{"compound": "Fe2Ni2N", "space_group": "P4/mmm", "method": "MACE-MPA-0 (machine-learned potential)", "volume [Å³ per atom]": 10}
{"compound": "Ga₂InN₃", "space_group": "P3m1, #156", "method": "DFT-LDA", "volume [Å³ per atom]": 13}
{"compound": "Lu2MgSnO6", "space_group": "P4/mmm", "method": "MACE-MPA-0 (machine-learned potential)", "remark": "without LO-TO splitting", "highest zone-center phonon [cm⁻¹]": 911}
{"compound": "AlGa₃In₂N₆", "space_group": "P3m1, #156", "method": "PET-MAD-S 1.6 (machine-learned potential)", "formation energy [eV per atom]": -0.6}
{"compound": "SnGe", "space_group": "Pmma", "system": "at 6 GPa", "method": "r²SCAN", "calculated band gap [eV]": 0.0}
{"compound": "Ru₄NbTa₂Ti", "space_group": "Cmmm, #65", "method": "GGA-PBEsol", "remark": "doubtful: it includes the strain energy of another functional's geometry", "formation energy [eV per atom]": -0.4}
{"compound": "GaKF₄", "space_group": "I4̄m2, #119", "method": "DFT-LDA", "volume [Å³ per atom]": 14, "measured": "GaKF4 (Pnma): volume 14.56 Å³/atom (diffraction)"}
{"compound": "PtPd", "space_group": "P4/mmm, #123", "system": "in the NiPt lattice", "method": "SevenNet-0 (machine-learned potential)", "elastic constant C44 [GPa]": 227.4, "Poisson's ratio (Hill average)": 0.410, "longitudinal speed of sound in a polycrystal [km/s]": 5.677, "transverse speed of sound in a polycrystal [km/s]": 2.214, "elastic Debye temperature [K]": 314.7}
{"compound": "2H-CuInO2", "space_group": "P63/mmc", "system": "-1.2% biaxial strain in the (0001) plane", "method": "GGA-PBEsol", "volume [Å³ per atom]": 13, "measured": "unstrained CuInO2 (R-3m): volume 13.60 Å³/atom (diffraction)"}
{"compound": "CeTi2Ga2Sb", "space_group": "P4mm", "system": "at 0.5 GPa", "method": "GGA-PBE", "change in volume [%]": -0.788}
{"compound": "SnSi3C4", "space_group": "Pmm2", "method": "GFN1-xTB (tight binding)", "electron effective mass [electron masses]": 0.41}
{"compound": "Ga₂AlInO₆", "space_group": "R3, #146", "method": "GGA-PBEsol", "lattice constant a [Å]": 5.074, "lattice constant c [Å]": 13.62, "density [g/cm³]": 6.186, "mean distance to the nearest neighbour [Å]": 1.936}